DFT results

At the r2SCAN+U+rVV10 level, Cl$_6$TcV (P$\bar{1}$) shows a calculated energy gap of 1.1 eV. At the DFT-HSE06 level, AsAuCs$_2$ (Cmcm) shows a calculated energy gap of 1.5 eV. At the DFT-HSE06 level, β-titanous chloride shows a calculated energy gap of 2.5 eV. According to DFT-HSE06, K2AgRhF6 (Cc) has a calculated energy gap of 4.5 eV. According to GW (G0W0@r2SCAN), AgCl$_6$Cs$_2$Y (Fm$\bar{3}$m) has a calculated energy gap of 6.3 eV. According to DFT-HSE06, O$_{13}$Sb$_6$ (C2) has a calculated energy gap of 2.7 eV. At the DFT-HSE06 level, arsenious oxide (C2) shows a calculated energy gap of 4.7 eV. Experimentally, As2O3 (monoclinic, P21/c) has a band gap of 4.0 eV. According to r2SCAN+rVV10, Li3ZnInGe2 (R3m) has a calculated energy gap of 0.1 eV. According to DFT-HSE06, B$_2$Li$_3$O$_6$Sc (P2$_1$/c) has a calculated energy gap of 6.7 eV. According to DFT-HSE06, NaPZn (P6$_3$/mmc) has a calculated energy gap of 1.9 eV. At the DFT-HSE06 level, BaMgF4 (Cmcm) shows a calculated energy gap of 9.4 eV. In the lab, BaMgF4 (Cmc21) shows an optical gap of 9.5 eV (absorption onset from transmission and excitation spectra). According to HSEsol, LiBaSb (P4/nmm) has a calculated energy gap of 0.6 eV. According to DFT-r2SCAN, alpha-PbF2 (Pnma) has a calculated energy gap of 4.5 eV. Experiment gives PbF2 (Fm-3m) a band gap of 5.84 eV (298 K, reflectance). According to DFT-r2SCAN, In$_4$LaRh$_4$ (I4/mmm) has a calculated energy gap of 0.0 eV. According to DFT-HSE06, calcium yttrium aluminate (I4mm) has a calculated energy gap of 5.2 eV. At the DFT-HSE06 level, LiO$_4$SiY (Pnma) shows a calculated energy gap of 6.6 eV.